Compound, Space group, experiment, Functional, Volume per atom [Å3/atom]
Mg4ZnCd3Te8, R3m, -, PBE+D4, 33.4
Sr2TiSnO6, I4/m, -, PBEsol, 12.6
nickel monoxide, Fm-3m, volume 9.08 Å³/atom (diffraction), PBEsol, 8.6
rhombohedral perovskite lanthanum aluminum oxide, -, volume 10.85 Å³/atom (diffraction), WC, 10.9
Na2AgAs, Cmcm, Na2AgAs (C2221): volume 22.60 Å³/atom (diffraction), LDA, 20.9
fcc platinum, -, volume 15.09 Å³/atom (diffraction), MEAM (force field), 15.0
AgAl3, C2/m, -, EAM (force field), 16.7
zinc-blende SiGe, F-43m, -, PBE, 22.0
RbScO2, R-3m, RbScO2 (P63/mmc): volume 14.63 Å³/atom (diffraction), PET-MAD-S 1.6 (machine-learned potential), 14.7
W2MoSi6, C222, -, PBE, 13.6
low quartz (silicon dioxide), -, volume 12.54 Å³/atom (diffraction), Vashishta (force field), 12.6
aluminium, C2/m, Al (Fm-3m): volume 16.41 Å³/atom (diffraction), PBE, 16.5